First-principles data

r2SCAN meta-GGA run on Pt2CuAl intermetallic (P4/mmm, tetragonal) finished: density of states within about 0.2 eV of the Fermi energy = 0.181 states/eV per atom, average electron speed at the Fermi level = 6.278 10⁵ m/s, direction-averaged ω_p = 4.325 eV, free-carrier plasma energy in the ab plane = 3.797 eV, c-axis unscreened plasma energy = 5.224 eV, direction-averaged ρλ = 20.65 10⁻¹⁶ Ω m²
vdW-DF3-opt1 run on NaCu2 intermetallic (Fd-3m, cubic) finished: density of states within about 0.2 eV of the Fermi energy = 0.266 states/eV per atom
DFT-LDA run on K2TeO4 (dipotassium tellurate) (I4/mmm, tetragonal) (remark: doubtful: it includes the strain energy of another functional's geometry) finished: formation enthalpy = -1.75 eV per atom
DD-RSH-CAM run on CuTlGeS4 (I-4, tetragonal), constrained to the CuInGeS4 lattice finished: calculated direct gap E_g,dir = 1.851 eV
HSE06 hybrid DFT run on Cu3AsSe4 (P-43m, cubic), at 0.5 gigapascals finished: volume = 21.4 Å3/atom
optPBE-vdW run on CsRb3I8 (Cm) (remark: doubtful) finished: hole eff. mass (directional harmonic avg.) = 0.359 m_0
PET-OMAD-S (machine-learned potential) run on MgZnGaAl2 intermetallic (I4mm, tetragonal) finished: softest optical mode frequency at q = 0 (negative if unstable) = 94.64 1/cm
DFT (PBEsol) run on vanadium nickel silicide (V2NiSi2) (Immm, orthorhombic) finished: volume = 12.4 Å3/atom
r2SCAN meta-GGA run on MgSO4 (Pmn21), on the lattice of CdSO4 finished: calculated band-gap energy = 5.62 eV
r2SCAN meta-GGA run on barium lanthanum oxide (Ba3La4O9) (R-3, rhombohedral) finished: electron band mass = 0.49 m_0
PBEsol0 run on CaMgPO4F (C2/c, monoclinic) finished: calculated direct gap E_g,dir = 8.470 eV
DFT (PBEsol) run on BaGa2 intermetallic (Fd-3m, cubic) finished: softest optical mode frequency at q = 0 (negative if unstable) = 65.08 1/cm, λ_ep = 1.054, electron MFP at 300 K = 3.518 nm
MACE-MPA-0 (machine-learned potential) run on YFe2GeSi (I4mm), +1.5% biaxial strain in the (001) plane finished: softest optical mode frequency at q = 0 (negative if unstable) = 112.0 1/cm
r2SCAN+rVV10 run on alpha-ThSi2-type lanthanum digermanide finished: formation enthalpy = -0.77 eV per atom
rVV10 run on magnesium copper aluminum silicide (Mg3CuAl3Si2) (P-62m, hexagonal) finished: formation enthalpy = -0.09 eV per atom
r2SCAN meta-GGA run on BaHfV2O8 (P-3m1) (remark: doubtful) finished: hole eff. mass (directional harmonic avg.) = 2.141 m_0
HSE06 hybrid DFT run on Ag2HgGeS4 (I-42m, tetragonal) finished: calculated direct gap E_g,dir = 1.265 eV
r2SCAN meta-GGA run on Al2PSb (P-4m2, tetragonal), (110) in-plane biaxial strain of -1% finished: calculated band-gap energy = 0.89 eV
DFT-LDA run on CrSn2 intermetallic (I4/mmm, tetragonal) finished: volume = 17.7 Å3/atom [measured: CrSn2 (Fddd): volume = 19.68 Å³/atom (diffraction)]
r2SCAN meta-GGA run on Sc4SbTe4 (C2/m, monoclinic), -1% strain applied along the [001] axis finished: density of states within about 0.2 eV of the Fermi energy = 0.346 states/eV per atom, strain-induced change in total energy = 0.555 meV per atom, uniaxial stress σ (positive in tension) = -0.657 GPa
DFT (PBEsol) run on NbPt3 intermetallic (Pm-3m, cubic), (001) in-plane biaxial strain of +0.5% finished: volume = 15.5 Å3/atom [measured: unstrained NbPt3 (P21/m): volume = 15.35 Å³/atom (diffraction)]
r2SCAN meta-GGA run on TiGeO4 (I-4m2, tetragonal), m/n superlattice, m = 1, n = 1 (remark: doubtful: two programs disagree under PBEsol) finished: lattice thermal conductivity at 300 K, averaged over x, y and z = 22.83 W/mK, c-axis component of the lattice thermal conductivity tensor at 300 K = 17.78 W/mK, mean phonon thermal conductivity κ_ph at 300 K, excluding phonon-isotope scattering = 23.25 W/mK
r2SCAN meta-GGA run on Sn3ZnSeTe3 (Amm2) finished: density ρ = 5.906 g/cm3, ⟨d_NN⟩ = 2.777 Å, lattice constant a = 4.371 Å, lattice parameter b = 11.87 Å, c = 9.573 Å, mean interatomic distance between tin and its 2 nearest neighbouring atoms = 2.895 Å
r2SCAN meta-GGA run on Zr3GeO8 (I-42m, tetragonal), shear strain of +1.5% between the [001] and [110] directions finished: ε_s = 22.9
DFT (PBEsol) run on gallium aluminum antimonide (GaAl3Sb4) (Pmm2, orthorhombic) finished: Γ-point frequency of the computational cell's topmost phonon branch = 328.7 1/cm
SCAN+rVV10 run on SrAg5 intermetallic (P6/mmm, hexagonal), (11-20) in-plane biaxial strain of +3% finished: calculated band-gap energy = 0.00 eV
r2SCAN+D3(BJ) run on BaVZnF6 (P312) finished: net magnetic moment μ = 0.33 μB per atom
SOGGA run on LiHfPdGa (F-43m) (remark: without LO-TO splitting) finished: highest-frequency Γ mode without LO–TO splitting = 411 1/cm
EAM (force field) run on ZrCuAg intermetallic (P4/nmm, tetragonal) (remark: without LO-TO splitting) finished: highest-frequency Γ mode without LO–TO splitting = 216 1/cm
r2SCAN meta-GGA run on yttrium germanide (YGe2) (P6/mmm, hexagonal) finished: volume = 21.5 Å3/atom
GW (G0W0 from r2SCAN) run on In2Al3Sb5 (R3m) finished: calculated band-gap energy = 1.42 eV
PBEsol+DMFT run on Cr6N (P-31m), on the lattice of Cr6O finished: largest long-lived d-shell local moment in the paramagnetic state = 0.366 μ_B, max. instantaneous d moment = 2.095 μ_B, m*/m_band = 1.478